First-principles data

We ran r2SCAN on YRbSe2 (space group No. 166) and found that its net magnetic moment is 0.00 μB per atom.
We ran r2SCAN on stishovite (SiO2) and found that its bulk modulus is 311 GPa. In the lab, SiO2 (P42/mnm) shows a bulk modulus of 316.1 GPa (single crystal, Hill average of measured single-crystal constants).
When Li3Cu2Al5Se4S6 (space group C222) is calculated with HSE06, the calculated least direct gap is 3.44 eV, the density is 3.22 g/cm³ and the energy above competing phases is 23 meV/atom.
When Be5Ge2Si3N10 (space group P21) is calculated with TASK, the calculated excess of the least direct gap over the band gap in TASK is 0.00 eV.
When CuLiP6O16 (space group No. 1) is calculated with HSE06, the calculated band gap is 3.15 eV.
We ran r2SCAN on an AlCuPd2(112) slab (space group No. 139) and found that its work function is 4.80 eV.
When Lu3TaV7SiO24 (space group P1) is calculated with HSE06, the volume is 11.5 Å³ per atom.
When CdAg2Si2P4 (space group No. 82) is calculated with HSE06, the calculated least direct gap is 1.43 eV and the calculated band gap with spin-orbit coupling is 1.30 eV.
We ran HSE06 on Sn4ZrGa2O13 (space group No. 10) and found that its formation energy is -2.02 eV per atom.
We ran r2SCAN on BeZnTe2 (space group No. 122) and found that its electronic permittivity by r2SCAN is 7.39.
We ran r2SCAN on pyrochlore Zr2Y2O7 and found that its bulk modulus is 177 GPa.
When MoS2 (space group No. 190) is calculated with rev-vdW-DF2, the volume is 18.7 Å³ per atom. Experimentally, MoS2 (R3m) has a volume of 17.61 Å³/atom (diffraction).